Computed values

[DFT (PBEsol)] Cs2BiSbO4 (C2), C2 order with 100% unlike pairs: volume = 23.6 Å^3/atom
[HSE03] HLiO (R3m), uniaxial [0001] strain of -1.5%: calculated bandgap energy = 6.48 eV
[DFT-LDA] lanthanum gold antimonide LaAuSb₂ (P4/nmm): calculated bandgap energy = 0.00 eV [experimental value: band gap = 0 eV (a metal, no gap)]
[SevenNet-0+D3(BJ) (machine-learned potential)] Ca2HfSnO6 (C2/m): volume = 12.8 Å^3/atom
[HSE06@PBE] indium gallium aluminum phosphide InGaAlP₃ (P3m1), (0001)-plane biaxial strain: -2%: calculated minimum direct band gap = 2.083 eV
[CHGNet 0.3.0 (machine-learned potential)] Fe₂CoPd intermetallic (P4/mmm), (001)-plane biaxial strain: -1.5%: strain energy E_s = 0.927 meV atom⁻¹, ⟨σ_∥⟩ (tension positive) = -0.830 GPa
[DFT (PBEsol)] ClGa₂Sb (R3̄m): formation energy per atom = -0.18 eV/atom
[HSEsol] CsICl2 (R-3m): calculated bandgap energy = 3.23 eV
[DFT (PBEsol)] ordered Sc₀.₈₇₅Al₀.₁₂₅N (C2/m), uniaxial [010] strain of +1.5%: strain energy E_s = 2.970 meV atom⁻¹, applied uniaxial stress (σ > 0 for tension) = 5.798 GPa
[DFT (PBE)] MnP-type FeAs (Pnma), at 5 GPa: length of lattice vector a = 5.422 Å, b = 3.228 Å, c lattice constant = 5.985 Å, calculated density = 8.292 g/cm3, average nearest-neighbor distance = 2.317 Å, min. Fe–1NN distance = 2.317 Å [experimental value: FeAs (Pnma) at ambient pressure: density = 7.83 g/cm³; FeAs (oP8, Pnma): a = 6.03 Å (on the paper's own axes)]
[DFT (PBE)] barium iron arsenide BaFe₂As₄ (Fddd): maximum local spin moment = 0.920 μ_B
[PET-OMat-S (machine-learned potential)] HfMoCN (R3m): formation energy per atom = -0.82 eV/atom